DFT results

| Crystal | Space group | Case | Method | Remark | Result | experimental value |
|---|---|---|---|---|---|---|
| rhombohedral Lu2SbBi | R-3m, #166 | - | PET-OMat-S (machine-learned potential) | - | G_VRH 29.40 GPa; VRH-averaged elastic modulus E 74.96 GPa; single-crystal elastic constant C11 92.44 GPa; single-crystal elastic constant C12 30.88 GPa; single-crystal elastic constant C13 42.89 GPa; single-crystal elastic constant C33 80.96 GPa | - |
| ilmenite-type SnMnO3 | - | - | PBEsol | - | density ρ 6.163 g/cm^3; mean nearest-neighbour distance 2.064 Å; lattice constant a 5.360 Å; c 14.40 Å; average Sn-site bond length (6 nearest neighbors) 2.098 Å | a = 5.359, c = 14.505 Å (diffraction) |
| trigonal GeSi3O8 | P3, #143 | ε_biax = -2% in the (11-20) plane | mBJ | - | computed band-gap energy 7.70 eV | - |
| monoclinic CoPtNi2 | P2/m, #10 | - | r²SCAN+rVV10 | doubtful: it includes the strain energy of another functional's geometry | formation energy -0.05 eV per atom | - |
| monoclinic Fe2GeS2Se | Pc, #7 | -1.6% uniaxial strain parallel to [001] | PBEsol | - | lattice constant a 5.692 Å; b-axis length 5.634 Å; c 5.619 Å; density ρ 6.500 g/cm^3; mean nearest-neighbour distance 2.209 Å; shortest S–X distance (X in the first shell) 2.116 Å | - |
| Cu3Au-type TiPt3 | - | - | PBEsol | - | lattice constant a 3.898 Å; density ρ 17.75 g/cm^3; mean nearest-neighbour distance 2.756 Å; shortest Ti–X distance (X in the first shell) 2.756 Å; maximum distance from Ti to its first-shell neighbors 2.756 Å | a = 3.898 Å (L1_2, 298 K) |
| Hf3ZrSe8 | P-42m | - | PBE | - | formation energy -1.07 eV per atom | - |
| rhombohedral Hf3Zr2CN4 | R3m, #160 | - | PBE | doubtful | density of states within about 0.2 eV of the Fermi energy 0.317 states/eV per atom | - |
| orthorhombic PdCd7 | Pmm2, #25 | - | PET-OMAD-S (machine-learned potential) | - | lowest optical phonon frequency at Γ (imaginary shown as negative) 34.73 cm^-1 | - |
| cubic BiTiO3 | Pm-3m, #221 | at a pressure of 4 GPa | SevenNet-l3i5 (machine-learned potential) | - | volume 12.0 Å³/atom | - |
| trigonal SnZnO2 | P3m1, #156 | - | PBEsol+U | - | conduction-band effective mass 0.64 m_e | - |
| rhombohedral Cd2Zn3Se2Te3 | R3m, #160 | - | PBEsol | doubtful: the gap is so narrow that the bands may be inverted | directional harmonic mean hole mass ⟨1/mh*⟩⁻¹ 0.189 m_e | - |
| hexagonal InS | P63/mmc, #194 | at the lattice parameters of InSe | LDA | - | computed direct band gap 0.300 eV | unstrained InS (orthorhombic, Pnnm): smallest direct gap = 2.58 eV (single crystal, 10 K, optical absorption) |
| tetragonal HfCoNiSi2 | I-4m2, #119 | - | PBEsol | - | volume 13.1 Å³/atom | - |
| monoclinic RbFePBr | Cc, #9 | +3% uniaxial strain parallel to [001] | PBEsol | doubtful | maximum distance from Rb to its first-shell neighbors 3.875 Å; mean strain normal to the load axis -1.119 % | - |
| C14 Laves phase CaLi2 | P63/mmc, #194 | at the lattice parameters of CaMg2 | PBEsol | - | density of states within about 0.4 eV of the Fermi energy 0.715 states/eV per atom; G_VRH 8.17 GPa; VRH-averaged elastic modulus E 20.79 GPa; single-crystal elastic constant C11 27.00 GPa; single-crystal elastic constant C12 9.80 GPa; single-crystal elastic constant C13 8.38 GPa | - |
| orthorhombic InGaAsSb | Pmm2, #25 | +2.4% uniaxial strain parallel to [100] | PBEsol | - | computed band-gap energy 0.00 eV | - |
| Mo2AgTe4 | Fd-3m | - | PET-OMat-S (machine-learned potential) | without LO-TO splitting | ω_max(Γ) 193 cm^-1 | - |
| Ge5HfN8 | I-4 | - | PET-MAD-S 1.6 (machine-learned potential) | without LO-TO splitting | ω_max(Γ) 878 cm^-1 | - |
| tetragonal MgZnF4 | I41/amd, #141 | at a pressure of 2.5 GPa | PBE+D3 | - | volume 10.3 Å³/atom | - |
| tetragonal In3O4Cl | P4/mmm, #123 | - | PBEsol | - | formation energy -1.26 eV per atom | - |
| Mn3Co4 | R-3m | -2% biaxial strain in the (0001) plane | LDA | - | lattice constant a 2.345 Å; c 41.74 Å; density ρ 10.04 g/cm^3; mean nearest-neighbour distance 2.345 Å; shortest Co–X distance (X in the first shell) 2.345 Å; maximum distance from Co to its first-shell neighbors 2.434 Å | - |
| In2GaAlN4 | I-4 | +3% biaxial strain in the (001) plane, other dimensions held | PBE+D3 | - | computed band-gap energy 0.58 eV | - |
| trigonal GaAlN2 | P3m1, #156 | - | PET-MAD-S 1.6 (machine-learned potential) | - | lowest optical phonon frequency at Γ (imaginary shown as negative) 190.9 cm^-1 | - |